First-principles data

1. C5H5N3O (P-1), at 8 GPa: revPBE0 calculated band gap 3.91 eV
2. cubic VS2 (Pa-3, cubic), parallel (FM) spin order: LDA+U largest spin moment on one atom 2.283 μB
3. rhombohedral Ag3AsO4 (R3c, rhombohedral), -1% uniaxial strain parallel to [11-20]: DFT-LDA (remark: doubtful: the gap is so narrow that the bands may be crossed or inverted) calculated smallest direct gap 0.140 eV [experiment: unstrained Ag3AsO4 (P-43n): band gap 1.6 eV (powder)]
4. monoclinic Ca2BiSbO6 (C2/m, monoclinic): SevenNet-l3i5 (machine-learned potential) volume 14.4 Å³ per atom
5. Sc4FeCo (P4/mmm): optPBE-vdW calculated band gap 0.00 eV
6. monoclinic In4SnSb2Se (C2, monoclinic): GGA-PBEsol volume 33.7 Å³ per atom
7. pyrochlore Sc2Si2O7: r²SCAN volume 9.1 Å³ per atom [experiment: Sc2Si2O7 (C2/m): volume 11.47 Å³/atom (diffraction)]
8. Sc2TaC2 (C2/c), -2% biaxial strain in the (001) plane: r²SCAN volume 14.1 Å³ per atom
9. monoclinic Ag2CdSiS3Te (Pm, monoclinic): PET-OMat-S (machine-learned potential) bulk modulus 45 GPa
10. orthorhombic SrGe2Se3 (Immm, orthorhombic): OFR2 formation energy -0.78 eV per atom
11. monoclinic Hf3Ta2Co2 (C2/m, monoclinic): PBEsol+DMFT largest lasting moment of a d shell in the paramagnet 0.130 μB, largest instantaneous moment of a d shell 1.427 μB, mass enhancement of the quasiparticles 1.113
12. MnP-type RuP, under 8 GPa: TPSS density of states within about 0.2 eV of the Fermi level 0.521 states/eV per atom